Measurements on unstrained PbSe (NaCl type, Fm-3m) find a zone-centre TO phonon of 44 cm⁻¹ (77 K). Within DFT-PBEsol, B1 PbSe (uniaxial strain ∥ [001]: -1%) (remark: without LO-TO splitting) is found to have a highest zone-center phonon frequency of 63 cm⁻¹.

antifluorite K2Se (in the unit cell of K2S) was studied in GW (G0W0@PBE), where its theoretical band gap equals 3.99 eV.

In experiments on NiSi2 (Fm-3m) at ambient pressure, the volume is 13.17 Å³/atom (diffraction). NiSi2 in Fm-3m (P = 20 GPa) was studied in DFT-r2SCAN, where its volume equals 11.8 Å³ per atom.

Within DFT-r2SCAN, B1 ZnS is found to have an energy relative to the zinc blende structure of 313.9 meV/atom.